Calculated properties

CdMgSSe [Pmm2, orthorhombic] by MACE-MPA-0 (machine-learned potential) => V/N 26.7 Å^3/atom
MnRu2Sn [Fm-3m, cubic] by MACE-MPA-0 (machine-learned potential) (remark: not the ground state) => V/N 15.3 Å^3/atom
CoGeRuSi [P4mm, tetragonal] by PET-OMat-S (machine-learned potential) => V/N 13.1 Å^3/atom
Pb3SnS4 [P4/mmm], +2.4% biaxial strain in the (110) plane by DFT-PBEsol => V/N 26.3 Å^3/atom
GeS2Sc2Te2 [R3m, rhombohedral] by DFT (LDA) => V/N 24.9 Å^3/atom
Cd2MgS4Zn [P3m1, trigonal] by DFT-PBEsol => V/N 22.8 Å^3/atom
GeSn [F-43m, cubic], pressurized to 1 GPa by r2SCAN+rVV10 => V/N 28.0 Å^3/atom
HfTa2Te8Zr [P2/m, monoclinic], +2.4% axial strain in the [010] direction by r2SCAN+D3(BJ) => V/N 29.1 Å^3/atom
orthorhombic perovskite barium metatitanate, +2.4% isotropic strain within the (100) plane by DFT-PBE => V/N 13.9 Å^3/atom; vs expt.: unstrained BaTiO3 (Amm2): volume = 12.87 Å³/atom (diffraction)
lonsdaleite (carbon) [P63/mmc, hexagonal] by DFT-PBE => V/N 5.7 Å^3/atom; vs expt.: volume = 5.56 Å³/atom (diffraction)
Bi5Ga6Sb [Pmm2, orthorhombic] by MACE-MPA-0 (machine-learned potential) => V/N 32.1 Å^3/atom
AgCuPtTa [Pmmm, orthorhombic] by DFT-PBE => V/N 16.2 Å^3/atom
Ir3Pd [Pm-3m, cubic] by DFT-PBEsol => V/N 14.2 Å^3/atom
AsMgNa [P4/nmm, tetragonal], +0.75% axial strain in the [001] direction by DFT-PBE => V/N 23.5 Å^3/atom; vs expt.: unstrained AsMgNa (P4/nmm): volume = 23.26 Å³/atom (diffraction)
Mg4O5Zn [R-3m, rhombohedral] by MACE-MPA-0 (machine-learned potential) => V/N 9.8 Å^3/atom
AlSn3V12 [Pmmm, orthorhombic], +1.5% isotropic strain within the (100) plane by DFT-PBE => V/N 15.1 Å^3/atom
EuTiO2S [P4/mmm] by DFT-PBEsol => V/N 14.6 Å^3/atom
GeO4Si [P21/c, monoclinic] by PET-MAD-S 1.6 (machine-learned potential) => V/N 8.5 Å^3/atom
CrS8Sn2W [Pmm2, orthorhombic] by DFT-PBEsol (remark: doubtful: the cells may differ in a second way, such as a distortion that only some of them made, so their differences needn't come from the stated change) => V/N 19.5 Å^3/atom
aluminium monoxycarbide (Al2CO) [P-6m2, hexagonal], pressurized to 6 GPa by DFT-PBEsol => V/N 10.2 Å^3/atom
Al2GaInO6 [R3, rhombohedral], +2% axial strain in the [0001] direction by RPBE => V/N 10.5 Å^3/atom
NaCl-type rubidium iodide, pressurized to 3 GPa by PET-OMAD-S (machine-learned potential) => V/N 40.6 Å^3/atom; vs expt.: RbI (Fm-3m) at ambient pressure: volume = 49.47 Å³/atom (diffraction)
isoferroplatinum (FePt3) by DFT-PBE (remark: not the ground state) => V/N 14.9 Å^3/atom; vs expt.: volume = 14.42 Å³/atom (diffraction)
W4S5Se3 [P1] by PET-OMat-S+D3(BJ) (machine-learned potential) => V/N 18.5 Å^3/atom
B2Fe5Ge [I4/mcm, tetragonal] by DFT-PBE => V/N 10.3 Å^3/atom
elemental gallium-I, +2.4% axial strain in the [010] direction by DFT-PBEsol => V/N 19.7 Å^3/atom; vs expt.: unstrained Ga (Cmce): volume = 19.59 Å³/atom (diffraction)
GePd2Si [Pmn21, orthorhombic] by DFT (LDA) => V/N 14.9 Å^3/atom
t-hafnium(IV) oxide, +2.25% isotropic strain within the (001) plane by DFT-PBE => V/N 11.7 Å^3/atom; vs expt.: unstrained HfO2 (P21/c): volume = 11.53 Å³/atom (diffraction)
GeSi7 [Pmm2], at 1 GPa by Tersoff (force field) => V/N 20.1 Å^3/atom
rutile vanadium(IV) oxide by DFT-PBE => V/N 10.0 Å^3/atom; vs expt.: volume = 9.77 Å³/atom (diffraction)
InO7ScSi2 [C2, monoclinic] by DFT (LDA) => V/N 11.4 Å^3/atom
Cd2SSe [R3m, rhombohedral] by DFT-PBEsol => V/N 26.4 Å^3/atom